First-principles data

We ran PBEsol on TaVMoO8 (tantalum vanadium molybdenum oxide) (space group Cm) and found that its volume is 13 Å³ per atom.

When Rb5Cd2As3 (space group I4/mmm) is calculated with PBEsol, the volume is 32 Å³ per atom.

When Ca2Ti2MnO8 (calcium titanium manganese oxide) (space group C2/m) is calculated with PBEsol, the volume is 12 Å³ per atom.

When Pb2TiCrO6 (lead titanium chromium oxide) (space group P4/mmm) is calculated with PBE, the volume is 12 Å³ per atom.

When Hf3W2Si3 (hafnium tungsten silicide) (space group P63/mcm) is calculated with MACE-MPA-0 (machine-learned potential), the volume is 16 Å³ per atom.

When Zn4Ga2O7 (zinc gallium oxide) (space group P63/mmc) is calculated with PBEsol, the volume is 11 Å³ per atom.

When GaAl4Sb5 (gallium aluminum antimonide) (space group R3m) is calculated with PBE, the volume is 30 Å³ per atom.

When HfNbAlC (hafnium niobium aluminum carbide) (space group P-6m2) (ordered, space group P-6m2, 0% unlike pairs) is calculated with PBE, the volume is 16 Å³ per atom.

We ran PBEsol on SrBaTi2O6 (strontium barium titanium oxide) (space group P4/mmm) (under biaxial strain of -2% in the (001) plane) and found that its volume is 12 Å³ per atom.

We ran LDA on PbAl7 intermetallic (space group R-3m) and found that its volume is 18 Å³ per atom.

When TaMo intermetallic (space group Cmmm) is calculated with PBE, the volume is 17 Å³ per atom.

We ran MACE-MPA-0 (machine-learned potential) on GaAl3N4 (gallium aluminum nitride) (space group P-43m) (under biaxial strain of -1% in the (001) plane) and found that its volume is 11 Å³ per atom.

We ran MACE-MPA-0 (machine-learned potential) on VMoB4 (vanadium molybdenum boride) (space group Pmmm) and found that its volume is 8 Å³ per atom.

We ran PET-OMAD-S (machine-learned potential) on GeBiInTe4 (space group P2) and found that its volume is 31 Å³ per atom.

When KCuH2O2 (space group C2) (at 10 GPa) is calculated with PET-OMAD-S (machine-learned potential), the volume is 10 Å³ per atom.

We ran MACE-MPA-0 (machine-learned potential) on CaCu5-type LaCo5 (space group P6/mmm) (-0.75% biaxial strain in the (0001) plane) and found that its volume is 14 Å³ per atom. Experiment gives unstrained LaCo5 (P6/mmm) a volume of 14.96 Å³/atom (diffraction).

We ran SevenNet-0 (machine-learned potential) on YCu (space group Pm-3m) and found that its volume is 21 Å³ per atom.

We ran rev-vdW-DF2 on Mo2STe3 (space group P3m1) (under biaxial strain of -1% in the (0001) plane) and found that its volume is 23 Å³ per atom.

When W3MoS8 (tungsten molybdenum sulfide) (space group Imm2) (under uniaxial strain of -4.5% in the [100] direction) is calculated with GFN1-xTB (tight binding), the volume is 17 Å³ per atom.

We ran GFN1-xTB (tight binding) on Ga2PAs (space group Ima2) and found that its volume is 23 Å³ per atom.

When WMoCuAl5 (space group P4/mmm) is calculated with SevenNet-l3i5 (machine-learned potential), the volume is 15 Å³ per atom.

We ran MACE-MPA-0 (machine-learned potential) on TiIrO3 (titanium iridium oxide) (space group R3c) and found that its volume is 11 Å³ per atom.

When YZnGaO4 (space group R3m) (-1.6% biaxial strain in the (10-10) plane) is calculated with SevenNet-0 (machine-learned potential), the volume is 13 Å³ per atom.

We ran PBE+D3(BJ) on AgAl5S8 (silver aluminum sulfide) (space group F-43m) (pressure: 3 GPa) and found that its volume is 18 Å³ per atom.